Calculations on MgCd2Zn2O5 (space group R3m) with MACE-MPA-0 (machine-learned potential) yield an incompressibility of 104 GPa.
Experiment gives InAs (wurtzite, P63mc) a band gap of 0.48 eV (nanostructure, 10 K, polarized photocurrent spectroscopy). With PBEsol0, we obtain for wurtzite InAs (space group P63mc) (remark: doubtful: the run may have ended in a false, metastable or unconverged electronic or spin state) a computed bandgap of 0.00 eV.
Calculations on Sn4SSeTe2 (space group Pm) with r2SCAN+rVV10 yield a computed E_g (direct) of 0.926 eV.
With r²SCAN, we obtain for IrRh2Sn (space group I4/mmm) a D(E) averaged from about 0.2 eV below to about 0.2 eV above E_F of 1.134 states/eV per atom and an average band velocity magnitude at E_F of 2.282 10⁵ m/s.
With DFT-LDA, we obtain for TiSi (titanium monosilicide) (space group Fm-3m) an incompressibility of 130 GPa.
Calculations on GeO (space group Pnma) with rSCAN yield a directional harmonic mean hole mass ⟨1/m_h*⟩⁻¹ of 0.507 m_e.
Calculations on wurtzite gallium(III) phosphide (+3% biaxial strain in the (11-20) plane) with PET-MAD-S 1.6 (machine-learned potential) yield a strain energy per atom of 19.36 meV per atom and a mean biaxial stress (tension positive) of 4.926 GPa.
With SevenNet-l3i5 (machine-learned potential), we obtain for InAl3AsSb3 (space group R3m) a formation energy per atom of -0.19 eV per atom.
Calculations on BaNaAgSnSe4 (space group C2) with GGA-PBE (remark: doubtful) yield a low-frequency dielectric constant of 13.9.
With GGA-PBEsol, we obtain for PbZnS2 (space group R-3m) a single-crystal elastic constant C44 of 31.43 GPa, a ν_VRH of 0.359, a speed of sound (longitudinal, polycrystalline) of 3.967 km s⁻¹, a v_t (polycrystal) of 1.859 km s⁻¹ and an elastic Debye temperature θ_D of 228.2 K.
Calculations on InGaS2 (space group P-6m2) (at 1 GPa) with DFT-LDA yield a V/N of 22.2 Å^3/atom.
Measurements on unstrained In2Ge2O7 (C2/m) find a volume of 12.73 Å³/atom (300 K, diffraction). With DFT-LDA, we obtain for pyrochlore indium germanate (-2% biaxial strain in the (001) plane) a V/N of 10.0 Å^3/atom.